formula  space group  system  functional  result  observed
Al6RuCo  R3m  -  SevenNet-0 (machine-learned potential)  lowest zone-center optical phonon frequency (negative if imaginary) 43.70 cm^-1  -
ZnSnSb2  I-42d  +3% uniaxial strain along [100]  BEEF-vdW  elastic strain energy 3.503 meV atom⁻¹; σ_uniaxial (tensile > 0) 1.176 GPa  -
MoRb2OCl5  I4mm  -  HSE06 hybrid DFT  calculated band-gap energy 2.67 eV  -
SrPtO3  P63/mmc  -  M11  calculated minimum direct energy gap 9.225 eV  -
SnCo2Mn  Fm-3m  ε_[110] = +3%, uniaxial  PET-OMat-S (machine-learned potential)  mean atomic volume 13.6 A^3/atom  unstrained SnCo2Mn (Fm-3m): volume 13.57 Å³/atom (diffraction)
ordered Sn0.375Ge0.3125Si0.3125  P3m1  -  GFN1-xTB (tight binding)  mean atomic volume 26.4 A^3/atom  -
SnCd2Pb2S5  I4mm  under biaxial strain of +0.5% in the (110) plane  HSE06 hybrid DFT  mean atomic volume 24.4 A^3/atom  -
Ga2SiGeO6  P31m  at p = 12 GPa  mBEEF  electron effective mass 0.37 m_0  -
In4RhLa2Ge2  I4/mmm  at the lattice parameters of La2RhAl4Ge2  DFT (PBEsol)  density of states within about 0.2 eV of the Fermi energy 0.394 states/eV per atom  -
RbZnCO3F  P-6m2  -  DFT-LDA  electron effective mass 0.37 m_0  -
Sr2Pd4As3  I-4m2  at 2 GPa  mBEEF  mean atomic volume 20.2 A^3/atom  -
CuCd2InSe4  Cm  -  HSE06 hybrid DFT  calculated band-gap energy 0.69 eV  CuCd2InSe4 (alloy, F-43m): band gap 1.05 eV